Computed values

| Formula | Space group | Theory | Result | observed |
|---|---|---|---|---|
| HfNb₂Mo (331) surface | F-43m, no. 216 | r²SCAN | specific surface energy 2.35 J/m^2 | - |
| Ca₂SBr₂ | P-3m1, no. 164 | r²SCAN | E_form -2.36 eV/atom | - |
| SrB₂S₄ | R-3, no. 148 | r²SCAN | density ρ 2.49 g/cm3; energy relative to competing phases 13 meV/atom; cohesive energy Ec 4.80 eV/atom | - |
| Ag₂MgSiSe₃S | Cm, no. 8 | HSE | theoretical Eg^dir 1.99 eV | - |
| Eu₃Ga₅ | Cmcm, no. 63 | r²SCAN | magnetic moment per atom 0.00 μB/atom | - |
| LiBrO₄ | I-4, no. 82 | HSE | theoretical energy gap 6.02 eV | - |
| CaF₂ | Fm-3m, no. 225 | diffusion Monte Carlo on cohesion (with LDA's fixed nodes, against r2SCAN) | cohesive energy correction ΔE_coh from diffusion quantum Monte Carlo -0.03 eV/atom | - |
| Mg5Se4S | R-3m | HSE | theoretical Eg^dir 3.50 eV | - |
| Ti₆Fe₇Al₁₆ | Fm-3m, no. 225 | PBEsol+DMFT at 600 K with a fixed double counting | percentage of magnetic-ion-derived states at the poorer edge of the DMFT gap Eg, reported as 0 if Eg is zero or set by a wide band 0.00 % | - |
| wurtzite CdSe | P63mc | HSE | HSE06 bulk modulus 50 GPa; shear modulus calculated with the HSE06 hybrid functional 16 GPa; Young's modulus E from the HSE06 hybrid functional 44 GPa | bulk modulus 53 GPa, shear modulus 15.3 GPa, Young's modulus 50 GPa |
| Cu3Au-type Mn₃Ge | - | r²SCAN | compression modulus 84 GPa | Mn3Ge (hexagonal kagome, antiferromagnetic, P63/mmc): bulk modulus 65.9 GPa (single crystal, 300 K, resonant ultrasound spectroscopy) |
| YCo4B | P6/mmm | GGA-PBEsol | E_form -0.32 eV/atom | - |
| FeGa | R-3m, no. 166 | r²SCAN | E_form -0.10 eV/atom | - |
| MgV3O8 | P1 | r²SCAN | maximum local magnetic moment 0.64 Bohr magnetons; magnetic polarization J 0.08 T | - |
| α-V₂C | - | r²SCAN | E_form -0.56 eV/atom | V2C (phase not stated): formation enthalpy -147.4 kJ/mol, or -0.5092 eV/atom |
| Li(NH₃)BH₄ | Pnma, no. 62 | the RPA on formation and cohesion (on r2SCAN's orbitals) | E_coh (RPA) 3.15 eV/atom; energy of formation from the elements within the RPA -0.345 eV/atom | - |